Computed values

Crystal	Symmetry	System	observed	Functional	Remark	Result
LiBeP	R-3m	-	-	hybrid DFT (HSE06)	-	calculated band gap 1.73 eV
In2GaAl2P5	I-4m2	-	-	DFT (PBEsol)	-	transverse speed of sound in a polycrystal 3.266 km/s; elastic Debye temperature 385.2 K
NbWVC3	Cm	-	-	DFT (r2SCAN)	-	energy of formation -0.20 eV per atom
Ta3Nb2W	Cmmm	-	-	DFT (r2SCAN)	-	lattice constant a 4.641 Å; lattice constant b 13.95 Å; lattice constant c 3.262 Å; density 14.35 g/cm³; mean distance to the nearest neighbour 2.812 Å
Be5Se2Te3	I-4m2	-	-	TM	-	volume 19.9 Å³ per atom
SnSi4C	Imm2	-	-	r²SCAN+SOC	-	energy of formation 0.36 eV per atom
zincblende BP	F-43m	-	band gap 2.1 eV	hybrid DFT (HSE06)	-	calculated band gap 2.05 eV
Na2Mg2SbAs	P4mm	1:1 superlattice	-	DFT (PBEsol)	doubtful	mean electronic relative permittivity 9.441; long-wavelength refractive index (mean over directions) 3.073
ScTeSe	Cm	-	-	DFT (PBEsol)	-	elastic Debye temperature 262.9 K
TaIr2Ga	P4/mmm	-	-	DFT (PBEsol)	-	elastic constant C13 202.8 GPa; elastic constant C33 402.1 GPa; elastic constant C44 139.7 GPa; Drude plasma energy (mean over directions) 6.682 eV; Drude plasma energy (in the basal plane) 6.726 eV; Drude plasma energy (along c) 6.594 eV
BeCdO2	P-4m2	-	-	DFT (PBEsol)	-	calculated band gap 0.91 eV
LaZnSi	I-4m2	-	-	r²SCAN+D4	-	density of states within about 0.2 eV of the Fermi level 0.576 states/eV per atom